DFT results

With LDA, we obtain for orthorhombic Al2 O5 Si1 [Cmcm, No. 63] (on the lattice of Al2TiO5) a direction-averaged hole mass m_h (harmonic mean) of 1.964 m_0. Calculations on Sr3SiO [Pnma] (+2.25% shear strain between [010] and [001]) with PBEsol (remark: doubtful: the gap is so narrow that the bands may be inverted) yield a direction-averaged hole mass m_h (harmonic mean) of 0.169 m_0. With PBEsol, we obtain for tetragonal At1 Lu3 O4 [P4/mmm, No. 123] a direction-averaged hole mass m_h (harmonic mean) of 1.152 m_0 and a median ħω of optical transitions of 6.516 eV. Calculations on MgZnMo2O8 [P2] (+1.5% shear strain between [010] and [001]) with r2SCAN (remark: doubtful) yield a direction-averaged hole mass m_h (harmonic mean) of 2.389 m_0. With r²SCAN+D3(BJ), we obtain for triclinic C2H7N3O2 [P-1, No. 2] (remark: doubtful: two programs disagree under rVV10) a direction-averaged hole mass m_h (harmonic mean) of 3.454 m_0. Calculations on rhombohedral Ag1 B1 C4 N3 P1 [R3m, No. 160] (+1.2% uniaxial strain along [11-20]) with HSE06 (remark: doubtful) yield a direction-averaged hole mass m_h (harmonic mean) of 2.620 m_0. With r²SCAN+D3(BJ), we obtain for triclinic C6H10Cl4N4Pt [P-1, No. 2] (at 1.5 GPa) (remark: doubtful) a direction-averaged hole mass m_h (harmonic mean) of 3.116 m_0. With PBEsol, we obtain for tetragonal Br5 Cs2 Hf1 I1 [I4mm, No. 107] (+2% biaxial strain in the (110) plane, other dimensions held) a direction-averaged hole mass m_h (harmonic mean) of 0.898 m_0, an E(ε) − E(0) of 1.764 meV atom⁻¹ and an average in-plane stress (σ_xx + σ_yy)/2 (tensile > 0) of 0.411 GPa. Calculations on rhombohedral Li1 Lu1 S2 [R-3m, No. 166] (-3% biaxial strain in the (0001) plane) with LDA yield a direction-averaged hole mass m_h (harmonic mean) of 0.484 m_0, an E(ε) − E(0) of 17.88 meV atom⁻¹ and an average in-plane stress (σ_xx + σ_yy)/2 (tensile > 0) of -5.167 GPa. Calculations on orthorhombic carbon disulfide [Cmce, No. 64] (at 1 GPa) with rVV10 (remark: doubtful) yield a direction-averaged hole mass m_h (harmonic mean) of 0.859 m_0. With rev-vdW-DF2, we obtain for PtSSe [P63mc] (remark: doubtful: the gap is so narrow that the bands may be inverted) a direction-averaged hole mass m_h (harmonic mean) of 0.805 m_0. With r2SCAN, we obtain for tetragonal Fe1 Hf2 Pt1 Sb2 [I-42d, No. 122] a direction-averaged hole mass m_h (harmonic mean) of 1.196 m_0. With mBJ, we obtain for monoclinic As1 Bi1 Co2 S2 [P2_1, No. 4] (on the lattice of Ir2BiAsS2) a direction-averaged hole mass m_h (harmonic mean) of 0.532 m_0. Calculations on monoclinic Bi2 Cd1 S4 [C2/m, No. 12] with PBEsol (remark: doubtful) yield a direction-averaged hole mass m_h (harmonic mean) of 0.654 m_0. Calculations on tetragonal Al2 La1 O6 Sc1 [P4/mmm, No. 123] (+2.25% shear strain between [100] and [001]) with PBEsol yield a direction-averaged hole mass m_h (harmonic mean) of 0.769 m_0, an E(ε) − E(0) of 2.053 meV atom⁻¹ and a tangential stress of 2.888 GPa. With LAK, we obtain for tetragonal bismuth oxyselenide [I4/mmm, No. 139] a direction-averaged hole mass m_h (harmonic mean) of 0.566 m_0. In experiments on Bi2O2Se (I4/mmm), the hole mass is 0.3 m_e (single crystal, transverse, ARPES). With r2SCAN, we obtain for orthorhombic In1 O7 Sc1 Si2 [Imma, No. 74] a direction-averaged hole mass m_h (harmonic mean) of 1.138 m_0. Calculations on orthorhombic K2 O4 P1 Tl1 [Imm2, No. 44] with r2SCAN (remark: doubtful) yield a direction-averaged hole mass m_h (harmonic mean) of 1.351 m_0. Calculations on monoclinic Ga2 In2 S1 Se3 [Pm, No. 6] (-3.6% biaxial strain in the (001) plane) with r²SCAN+D3(BJ) yield a direction-averaged hole mass m_h (harmonic mean) of 0.385 m_0, an E(ε) − E(0) of 24.04 meV atom⁻¹ and an average in-plane stress (σ_xx + σ_yy)/2 (tensile > 0) of -4.270 GPa. Calculations on anti-Ruddlesden–Popper Ca4As2O [I4/mmm] (+1.5% biaxial strain in the (100) plane) with r2SCAN yield a direction-averaged hole mass m_h (harmonic mean) of 0.360 m_0, an E(ε) − E(0) of 4.359 meV atom⁻¹ and an average in-plane stress (σ_xx + σ_yy)/2 (tensile > 0) of 2.088 GPa. With r2SCAN, we obtain for monoclinic Cd2 S2 Se3 Te1 Zn4 [Cm, No. 8] (-1% uniaxial strain along [001]) a direction-averaged hole mass m_h (harmonic mean) of 0.303 m_0, an E(ε) − E(0) of 0.550 meV atom⁻¹ and a longitudinal stress in uniaxial tension (+) or compression (−) of -0.645 GPa. With r²SCAN+D3(BJ), we obtain for triclinic C28H26Pb2 [P-1, No. 2] (remark: doubtful) a direction-averaged hole mass m_h (harmonic mean) of 3.350 m_0. With r2SCAN, we obtain for tetragonal Hf3 O8 Zr1 [P-4m2, No. 115] (-2% biaxial strain in the (001) plane) (remark: doubtful) a direction-averaged hole mass m_h (harmonic mean) of 1.214 m_0 and an E(ε) − E(0) of 18.12 meV atom⁻¹. Calculations on rhombohedral Ga5 In2 P7 [R3m, No. 160] (+4.5% uniaxial strain along [0001], other dimensions held) with r2SCAN yield a direction-averaged hole mass m_h (harmonic mean) of 0.286 m_0, an E(ε) − E(0) of 21.70 meV atom⁻¹ and a longitudinal stress in uniaxial tension (+) or compression (−) of 6.953 GPa.